{"formula": "Nb3Al", "sg": "P4/mmm", "case": "+4.5% shear strain between [110] and [001]", "xc": "r2SCAN-L", "theoretical band gap [eV]": 0.0, "observed": "unstrained Nb3Al (Pm-3n): band gap = 0 eV (a metal, no gap)"}
{"formula": "Co2Ir2NiAg", "sg": "Amm2, No. 38", "case": "spin spiral, turn angle 120°", "xc": "PBEsol", "theoretical band gap [eV]": 0.0}
{"formula": "LuScGa2O6", "sg": "P-3, No. 147", "xc": "DD-RSH-CAM", "theoretical band gap [eV]": 5.8}
{"formula": "infinite-layer SrCuO2", "xc": "HSE12s+SOC", "theoretical band gap [eV]": 0.0, "observed": "SrCuO2 (Cmcm): optical gap = 1.42 eV (roughly, for light polarised along the Cu–O chains, at 300 K, by optical absorption and photoreflectance, on a single crystal)"}